Computed values

1. Sb2STe2 (P2/m, No. 10), uniaxial strain ∥ [010]: +2%: B3PW91 onset of the high-absorption region (α ≥ 10/μm) 1.464 eV, optical reflectance for 589 nm light 60.50 %, optical constant n at 589 nm 6.273, extinction coefficient at 589 nm 3.259, optical constant n at 193 nm 1.006, extinction coefficient at 193 nm 1.823
2. CeNiSi (P63/mmc, No. 194), in the unit cell of CeNiGe: HSE06 onset of the high-absorption region (α ≥ 10/μm) 0.678 eV, optical reflectance for 589 nm light 61.94 %, optical constant n at 589 nm 3.115, extinction coefficient at 589 nm 3.975, optical constant n at 193 nm 1.845, extinction coefficient at 193 nm 2.230
3. CuSbS2 (Pnma), at 3 GPa: optPBE-vdW onset of the high-absorption region (α ≥ 10/μm) 1.654 eV, optical reflectance for 589 nm light 47.49 %, optical constant n at 589 nm 4.601, extinction coefficient at 589 nm 1.919, optical constant n at 193 nm 1.685, extinction coefficient at 193 nm 1.994
4. SeO2 (P42/mbc, No. 135), uniaxial strain ∥ [100]: -3.6%: r²SCAN+D3(BJ) onset of the high-absorption region (α ≥ 10/μm) 4.374 eV, optical reflectance for 589 nm light 13.44 %, optical constant n at 589 nm 2.158, extinction coefficient at 589 nm 0.000, optical constant n at 193 nm 1.970, extinction coefficient at 193 nm 1.250; vs measured: unstrained SeO2 (P42/mbc): refractive index = 1.76 (at 589 nm)
5. SrO (P63/mmc, No. 194): HSE06 onset of the high-absorption region (α ≥ 10/μm) 4.889 eV, optical reflectance for 589 nm light 9.602 %, optical constant n at 589 nm 1.898, extinction coefficient at 589 nm 0.000, optical constant n at 193 nm 2.351, extinction coefficient at 193 nm 0.436; vs measured: SrO (Fm-3m): refractive index = 1.87 (at 589.3 nm, 293 K)
6. CH4 (I-43m, No. 217): rev-vdW-DF2 onset of the high-absorption region (α ≥ 10/μm) 8.144 eV, optical reflectance for 589 nm light 3.330 %, optical constant n at 589 nm 1.446, extinction coefficient at 589 nm 0.000, optical constant n at 193 nm 1.593, extinction coefficient at 193 nm 0.000
7. orthorhombic PbO: LAK onset of the high-absorption region (α ≥ 10/μm) 3.080 eV, optical reflectance for 589 nm light 20.81 %, optical constant n at 589 nm 2.678, extinction coefficient at 589 nm 0.000, optical constant n at 193 nm 1.935, extinction coefficient at 193 nm 1.494; vs measured: refractive index = 2.61 (mineral optics)
8. MoS2 (P-6m2, No. 187), under 2 GPa pressure: AK13 onset of the high-absorption region (α ≥ 10/μm) 1.854 eV, optical reflectance for 589 nm light 40.46 %, optical constant n at 589 nm 4.364, extinction coefficient at 589 nm 0.738, optical constant n at 193 nm 1.379, extinction coefficient at 193 nm 2.377; vs measured: MoS2 (hexagonal, P63/mmc) at ambient pressure: refractive index = 4.7 (at 589 nm, single value for anisotropic crystal)
9. gamma-Si3N4 (Fd-3m), +3% biaxial strain in the (111) plane: DD-RSH-CAM onset of the high-absorption region (α ≥ 10/μm) 7.242 eV, optical reflectance for 589 nm light 13.32 %, optical constant n at 589 nm 2.150, extinction coefficient at 589 nm 0.000, optical constant n at 193 nm 2.538, extinction coefficient at 193 nm 0.035; vs measured: unstrained Si3N4 (amorphous): refractive index = 2.05
10. 2H-WSe2, strained +1.12% in shear between [1-100] and [11-20]: rev-vdW-DF2 onset of the high-absorption region (α ≥ 10/μm) 1.812 eV, optical reflectance for 589 nm light 44.19 %, optical constant n at 589 nm 4.774, extinction coefficient at 589 nm 0.936, optical constant n at 193 nm 1.649, extinction coefficient at 193 nm 2.378; vs measured: unstrained WSe2 (P63/mmc): refractive index = 4.5
11. TlAlPo2 (I4/mcm), +1.5% biaxial strain in the (001) plane: PBEsol onset of the high-absorption region (α ≥ 10/μm) 1.404 eV, optical reflectance for 589 nm light 49.45 %, optical constant n at 589 nm 5.047, extinction coefficient at 589 nm 1.835, optical constant n at 193 nm 0.873, extinction coefficient at 193 nm 2.171
12. Ca2HgO2I2 (C2/m, No. 12): HSE06 onset of the high-absorption region (α ≥ 10/μm) 4.318 eV, optical reflectance for 589 nm light 13.65 %, optical constant n at 589 nm 2.172, extinction coefficient at 589 nm 0.000, optical constant n at 193 nm 2.834, extinction coefficient at 193 nm 1.301
13. Au2CdSiS3Se (Cm, No. 8): r²SCANh onset of the high-absorption region (α ≥ 10/μm) 3.171 eV, optical reflectance for 589 nm light 23.50 %, optical constant n at 589 nm 2.881, extinction coefficient at 589 nm 0.037, optical constant n at 193 nm 2.160, extinction coefficient at 193 nm 1.586
14. ScSn2TaO6 (Fm-3m, No. 225): PBEsol onset of the high-absorption region (α ≥ 10/μm) 2.988 eV, optical reflectance for 589 nm light 27.67 %, optical constant n at 589 nm 3.202, extinction coefficient at 589 nm 0.227, optical constant n at 193 nm 1.637, extinction coefficient at 193 nm 2.347
15. chalcopyrite MgGeP2: HSE06 onset of the high-absorption region (α ≥ 10/μm) 2.905 eV, optical reflectance for 589 nm light 27.54 %, optical constant n at 589 nm 3.209, extinction coefficient at 589 nm 0.000, optical constant n at 193 nm 1.984, extinction coefficient at 193 nm 2.563
16. AgAlGeS4 (I-4, No. 82), uniaxial strain ∥ [001]: -1%: r²SCAN onset of the high-absorption region (α ≥ 10/μm) 3.241 eV, optical reflectance for 589 nm light 19.18 %, optical constant n at 589 nm 2.558, extinction coefficient at 589 nm 0.000, optical constant n at 193 nm 2.252, extinction coefficient at 193 nm 1.510